Simulation summary

[mBEEF] MgPd6Ga8 intermetallic, (10-11)-oriented slab, roughly 12 angstroms thick, using the ordered phase's crystallographic axes, outermost gallium atoms replaced by tin: theoretical band-gap energy = 0.00 eV
[DFT (r2SCAN)] AlB2-type molybdenum diboride, nitrogen substitutional on boron (NB), substitution level 1/16: density of states within about 0.4 eV of the Fermi energy = 0.351 states/eV per atom
[MACE-MPA-0+D3(BJ) (machine-learned potential)] Y2Ag2S2TeSe in P1: K_0 = 60 GPa
[HISS] titanium mercury bromide (Ti2HgBr4) in C2/m, (010) surface, film 8.6 angstroms in thickness: electron affinity (EA) = 3.57 eV
[DFT-PBEsol] (100) tin monosulfide surface in I4/m, film 11.1 angstroms in thickness: ionization potential (IP) = 5.17 eV; vs expt.: SnS (Pnma): ionisation energy 4.71 eV (single crystal, (100) face, XPS valence band edge and secondary electron cutoff)
[DFT-PBEsol] CoPt5Ni4 intermetallic in P4/mmm: lattice constant a = 2.675 angstrom, length of lattice vector c = 17.99 angstrom, ρ = 16.37 g/cm^3, ⟨d_NN⟩ = 2.606 angstrom, min. internuclear distance = 2.603 angstrom
[hybrid DFT (HSE06)] cadmium germanium nitride in Pna21: ρ = 6.751 g/cm^3, ⟨d_NN⟩ = 1.951 angstrom, lattice constant a = 5.620 angstrom, b = 6.880 angstrom, length of lattice vector c = 5.422 angstrom, average distance from Cd to its 4 nearest neighbors = 2.268 angstrom
[DFT (r2SCAN)] calcium iridium oxide (Ca5Ir3O12) in P-62m, manganese substitutional on iridium (MnIr), substitution level 1/6: spin polarisation of the electronic states near the Fermi level = 17.07 %, total magnetization of the cell = 0.857 μ_B, maximum site-projected spin moment = 2.722 μ_B